Calculations on O4 Ru1 W1 (#65) ((100) plane strained biaxially by -0.75%) with GGA-PBE yield a calculated band gap of 0.00 eV.

With LDA, we obtain for cuprite (Cu<sub>2</sub>O) ((111) plane strained biaxially by +2.4%) a calculated band gap of 0.42 eV. In experiments on unstrained Cu2O (cuprite, Pn-3m), the band gap is 2.0 eV.

Calculations on N5 Ta3 (#44) with r²SCAN yield a calculated band gap of 1.71 eV.

With HSEsol, we obtain for 6H-GeC (P63mc) (started as P63mc) a calculated band gap of 2.85 eV.

Calculations on Nb2 O5 (#59) ((010) plane strained biaxially by -2%) with GGA-PBEsol yield a calculated band gap of 2.00 eV. Measurements on unstrained Nb2 O5 (orthorhombic T-phase, Pbam) find a band gap of 3.42 eV (powder, UV-vis spectroscopy).

With GGA-PBE, we obtain for an atomically thin sheet of S2 Sn1 (uniaxial strain of +1.6% parallel to the shortest primitive vector) a calculated band gap of 1.47 eV.

With r2SCAN+D3(BJ), we obtain for ordered Zr<sub>0.5</sub>Ti<sub>0.5</sub>I<sub>4</sub> (#5) ((100) plane strained biaxially by -1.5%) a calculated band gap of 1.30 eV.

Calculations on matlockite-type CaFCl with HSE06@PBE yield a calculated band gap of 7.33 eV.